Calculated properties

With DFT-HSE06, we obtain for a neutral Te vacancy in a sheet of GaTe (under +2.4% of biaxial strain in its plane, 36-atom cell) (remark: doubtful) an electron affinity of 4.49 eV. With DFT-r2SCAN, we obtain for a substitutional Ag impurity at the Si site (site 1 of 2) in GeSi3O8 (Cmmm) (1 of 6 replaced) an a of 6.108 Å, a unit cell dimension b of 6.082 Å, a lattice parameter c of 5.587 Å, an average of the 6 shortest interatomic distances from the doping site of 2.000 Å and a relative change in mean atomic volume of 5.887 %. With DFT-PBEsol, we obtain for the (1 0 0) surface of WP2 (tungsten diphosphide) (C2/m) (3.7 Å thick) an average nearest-neighbor distance ⟨dNN⟩ of 2.422 Å, a slab thickness between the outermost nuclei of 1.915 Å and a min. internuclear distance of 2.414 Å. With DFT-PBE, we obtain for ScAl2GaO6 (R3) an atomic volume of 9.9 Å^3/atom. Calculations on Ru substituting for Co in MoCoSi (F-43m) (12.5% Ru) with DFT-PBEsol yield a total spin magnetic moment of the cell of 3.383 Bohr magnetons and a largest local magnetic moment (spin contribution) of 0.367 Bohr magnetons. With DFT-PBE, we obtain for the (1 0 0) surface of B3As2Sb (Imm2) (6.9 Å thick) an electron affinity of 4.59 eV. Calculations on the (11-20) surface of Si5CGe4 (R3m) (5.6 Å thick) with DFT-PBEsol yield an average nearest-neighbor distance ⟨dNN⟩ of 2.265 Å, a slab thickness between the outermost nuclei of 4.800 Å and a min. internuclear distance of 1.573 Å. Calculations on a substitutional Pb impurity at the In site in Ga3InTeSe3 (P3m1) (1 of 4 replaced) with PBE+D3(BJ) yield an a of 3.921 Å, a lattice parameter c of 16.35 Å, an average of the 4 shortest interatomic distances from the doping site of 2.879 Å and a relative change in mean atomic volume of 1.034 %. Calculations on wurtzite AlSb (P63mc) with DFT-PBEsol (remark: doubtful: it includes the strain energy of another functional's geometry) yield a ΔEf of -0.12 eV atom⁻¹. In experiments on AlSb (F-43m), the formation enthalpy is -50.2 kJ/mol. Calculations on Ba2Ag2PBi (P-6m2) with DFT (LDA) (remark: doubtful) yield an average DOS within approximately ±0.4 eV of the Fermi level of 0.134 states/eV per atom. Calculations on the (11-20) surface of rhombohedral molybdenum diboride (6.0 Å thick) with DFT-PBE yield a surface energy γ of 2.98 J/m². Calculations on the neutral C vacancy (next to 1 Nb, 4 Ta and 1 Ti) in NbTaTiC3 (I4mm) (30 atoms per supercell, pure elements as reference) with DFT-r2SCAN yield an energy of formation of 0.66 eV. With DFT-PBEsol, we obtain for the (11-20) surface of AlGaN2 (P3m1) (6.3 Å thick) an IP of 5.91 eV. Calculations on the (010) surface of monoclinic ZrO2 (P21/c) (5.2 Å film) with DFT-PBE yield an IP of 3.77 eV. With HSE06@PBE, we obtain for the (1 0 0) surface of beta-GaAlO3 (C2/m) (5.9 Å thick) a calculated energy gap of 4.70 eV. In experiments on GaAlO3 (alloy, R-3c), the band gap is 6.45 eV (film, XPS energy-loss onset). With DFT-PBEsol, we obtain for the (1 0 1) surface of Zr2Si (dizirconium silicide) (I4/mcm) (8.2 Å thick) a surface energy γ of 2.20 J/m². With GW (G0W0 from PBE), we obtain for wurtzite SiGe a calculated energy gap of 0.94 eV. As measured, Si0.5Ge0.5 (alloy, amorphous) has an optical gap of 1.43 eV (film, hydrogenated a-Si,Ge:H, about 50 at.% Ge, magnetron sputtered, Tauc plot). With DFT-PBE, we obtain for the (001) surface of ZnP2O6 (C2/c) (9.5 Å film) an average nearest-neighbor distance ⟨dNN⟩ of 1.577 Å, a slab thickness between the outermost nuclei of 9.732 Å and a min. internuclear distance of 1.472 Å. With DFT-PBEsol, we obtain for the (100) surface of CrAs (Pnma) (11.2 Å film) (remark: doubtful: the cells may differ in a second way, such as a distortion that only some of them made, so their differences needn't come from the stated change) a net spin moment of 1.30 μ_B/atom. With PBEsol+D3(BJ), we obtain for a sheet of SbGaSe2Te (Cm) (thickness of 2 layers) (remark: doubtful) an average DOS within approximately ±0.2 eV of the Fermi level of 0.166 states/eV per atom. Calculations on the (11-20) surface of Al5P2As3 (R3m) (8.0 Å film) with DFT-PBE yield a surface energy γ of 0.75 J/m². Calculations on the (0 1 0) surface of NiPtGeSi (Pmc21) (11.8 Å thick) with DFT-PBEsol yield a surface energy γ of 1.98 J/m². With rev-vdW-DF2, we obtain for MoSSe (Cm) an atomic volume of 19.2 Å^3/atom. With DFT (LDA), we obtain for the (1 0 0) surface of NaK4Cl5 (C2/m) (19.1 Å thick) an IP of 4.56 eV.